Simulation summary

1. spinel MgSc2Te4: HSEsol calculated min. direct gap 1.05 eV, density ρ 4.82 g/cc, E_hull (compound itself excluded from the hull) 5 meV atom⁻¹
2. bismuth titanium oxide (Bi2TiO5) (space group Cmc21, no. 36): hybrid DFT (HSE06) calculated min. direct gap 3.92 eV
3. CdSiN2 (space group Pmc21, no. 26): hybrid DFT (HSE06) calculated min. direct gap 2.41 eV
4. lead gallium oxide (PbGa2O4) (space group Ama2, no. 40): hybrid DFT (HSE06) calculated min. direct gap 4.86 eV, calculated band gap including spin-orbit coupling 4.56 eV, density ρ 6.33 g/cc, E_hull (compound itself excluded from the hull) -18 meV atom⁻¹
5. beta-silver metavanadate (space group Cm, no. 8): hybrid DFT (HSE06) calculated min. direct gap 2.86 eV, calculated band gap including spin-orbit coupling 2.82 eV
6. calcium lanthanum aluminum oxide (CaLaAlO4) (space group C2/m, no. 12): hybrid DFT (HSE06) calculated min. direct gap 5.25 eV, calculated band gap including spin-orbit coupling 4.94 eV, density ρ 5.31 g/cc, E_hull (compound itself excluded from the hull) 32 meV atom⁻¹
7. barium beryllium nitride (BaBe2N2) (space group I4/mcm, no. 140): hybrid DFT (HSE06) calculated min. direct gap 2.39 eV
8. CuInGeSe4 (space group I-4, no. 82): hybrid DFT (HSE06) calculated min. direct gap 1.73 eV, calculated band gap including spin-orbit coupling 1.62 eV [experiment: CuInGeSe4 (tetragonal): band gap 1.26 eV]
9. R-Nb2O5 (space group C2/m): hybrid DFT (HSE06) calculated min. direct gap 4.44 eV [experiment: Nb2O5 (orthorhombic T-phase, Pbam): band gap 3.42 eV (powder, UV-vis spectroscopy)]
10. potassium mercury telluride (K2HgTe2) (space group Ibam, no. 72): hybrid DFT (HSE06) calculated min. direct gap 2.05 eV
11. barium copper oxide (Ba3Cu2O5) (space group Immm, no. 71): DFT (r2SCAN) calculated min. direct gap 1.08 eV, calculated band gap including spin-orbit coupling 0.89 eV
12. RbBiGeS4 (space group P21/c, no. 14): hybrid DFT (HSE06) calculated min. direct gap 2.90 eV, calculated band gap including spin-orbit coupling 2.31 eV [experiment: RbBiGeS4 (monoclinic): band gap 2.23 eV]
13. potassium aluminum antimonide (K7Al2Sb5) (space group P21/m, no. 11): hybrid DFT (HSE06) calculated min. direct gap 1.37 eV
14. Ca2Ga2Se2S3 (space group P-3m1): hybrid DFT (HSE06) calculated min. direct gap 1.87 eV, calculated band gap including spin-orbit coupling 1.83 eV
15. barium gold selenide (BaAu2Se2) (space group I41/amd, no. 141): hybrid DFT (HSE06) calculated min. direct gap 2.32 eV
16. SrAlSiH (space group P3m1, no. 156): hybrid DFT (HSE06) calculated min. direct gap 1.73 eV
17. 15R-ZnS (space group R3m): hybrid DFT (HSE06) calculated min. direct gap 3.48 eV [experiment: ZnS (β, F-43m): band gap 3.6 eV (0 K)]
18. Y3GaO6 (space group Cmc21): hybrid DFT (HSE06) calculated min. direct gap 5.60 eV, calculated band gap including spin-orbit coupling 5.47 eV [experiment: band gap 5.49 eV (powder, UV-visible absorption)]
19. anti-Ruddlesden-Popper Ca4Sb2O (space group I4/mmm): hybrid DFT (HSE06) calculated min. direct gap 1.84 eV
20. Cd4TeSe3 (space group I-42m, no. 121): hybrid DFT (HSE06) calculated min. direct gap 1.43 eV, calculated band gap including spin-orbit coupling 1.25 eV
21. K3Tb(PO4)2 (space group P21/m, no. 11): hybrid DFT (HSE06) (remark: 4f levels left out) calculated min. direct gap 7.05 eV, calculated band gap including spin-orbit coupling 6.97 eV
22. tungsten technetium phosphide (WTc2P12) (space group C2/c, no. 15): hybrid DFT (HSE06) calculated min. direct gap 0.73 eV, calculated band gap including spin-orbit coupling 0.32 eV
23. Rb2O2 (rubidium peroxide) (space group Immm, no. 71): hybrid DFT (HSE06) calculated min. direct gap 3.47 eV
24. manganese iron oxide (Mn13Fe11O32) (space group P-1, no. 2): r2SCAN+U calculated min. direct gap 0.65 eV